{"formula": "Ru₃Ir", "sg": "No. 194", "case": "(101̄0) surface plane, film 9.3 angstroms in thickness", "xc": "vdW-DF3-opt1", "vacuum work function [eV]": 5.30}
{"formula": "ZrB₂", "sg": "No. 164", "case": "Ni on the Zr site, 1 out of 18", "xc": "GGA-PBEsol", "near-Fermi-level density of states (DOS, window half-width ≈ 0.4 eV) [states/eV per atom]": 0.163}
{"formula": "hexagonal WSi₂", "xc": "r²SCAN", "V/N [A^3/atom]": 13.4, "expt.": "WSi2 (I4/mmm): volume = 13.48 Å³/atom (diffraction)"}
{"formula": "LaAg₅", "sg": "No. 216", "case": "neutral antisite La on the Ag sublattice (16-fold site), in the lanthanum-rich limit, using a cell of 24 atoms", "xc": "HSE", "remark": "doubtful: it includes the strain energy of another functional's geometry", "formation enthalpy [eV]": 0.73}
{"formula": "cotunnite PbCl2", "sg": "Pnma", "case": "(001) surface, 19.9 Å film", "xc": "GGA-PBEsol", "ionization potential (IP) [eV]": 7.00}
{"formula": "YSc₂Pd₄In", "sg": "No. 166", "case": "neutral antisite Y on the In sublattice, 32-site supercell, all Δμ = 0 relative to the elemental phases", "xc": "r2SCAN+rVV10", "remark": "doubtful: it includes the strain energy of another functional's geometry", "formation enthalpy [eV]": 0.14}
{"formula": "Pt2Ni", "sg": "I4/mmm", "case": "(100) surface, 8.1 Å film", "xc": "r²SCAN", "magnetic moment [μB per atom]": 0.60}
{"formula": "CoC₆N₆H₃", "sg": "No. 162", "case": "neutral interstitial Li atom, 32 atoms/cell", "xc": "LDA", "computed largest energy gap near the Fermi level [eV]": 3.389, "computed gap between the highest occupied and lowest unoccupied levels [eV]": 0.000}
{"formula": "Nb₂WTiSi₄", "sg": "No. 25", "xc": "GGA-PBEsol", "near-Fermi-level density of states (DOS, window half-width ≈ 0.4 eV) [states/eV per atom]": 0.522}
{"formula": "Rh₂Al₅", "sg": "No. 194", "xc": "HSE", "remark": "doubtful: it includes the strain energy of another functional's geometry", "formation energy [eV atom⁻¹]": -0.92}
{"formula": "Cs₄Ca₄AsPSb₂", "sg": "No. 107", "xc": "r²SCAN", "calculated density [g/cm3]": 3.607, "mean distance to the closest neighbouring atom [Å]": 3.286, "unit-cell edge length a [Å]": 7.479, "lattice parameter c [Å]": 17.14, "mean separation ⟨d⟩ between arsenic and its 4 closest neighbors [Å]": 3.012, "mean separation ⟨d⟩ between phosphorus and its 4 closest neighbors [Å]": 2.926}
{"formula": "BaIr₂B₂", "sg": "No. 139", "xc": "LDA", "near-Fermi-level density of states (DOS, window half-width ≈ 0.4 eV) [states/eV per atom]": 0.281}
{"formula": "Hg₂Zn₅Te₇", "sg": "No. 119", "case": "neutral antisite Te on the Zn sublattice (site 2 of 3), 28-site supercell, all Δμ = 0 relative to the elemental phases", "xc": "optB88-vdW", "remark": "doubtful: it includes the strain energy of another functional's geometry", "formation enthalpy [eV]": 2.78}
{"formula": "Ga₄AlAsSb₄", "sg": "No. 8", "case": "(010) surface plane, film 4.3 angstroms in thickness", "xc": "PET-OMat-S+D3(BJ) (machine-learned potential)", "γ_surf [J/m2]": 0.61}
{"formula": "TiPdSi", "sg": "Pnma", "case": "(001) surface, 14.7 Å film", "xc": "HISS", "remark": "doubtful: it includes the strain energy of another functional's geometry", "γ_surf [J/m2]": 2.52}
{"formula": "Sr₂YAgSe₄", "sg": "No. 10", "case": "neutral Se self-interstitial, 32-site supercell, all Δμ = 0 relative to the elemental phases", "xc": "MACE-MPA-0 (machine-learned potential)", "formation enthalpy [eV]": 0.93}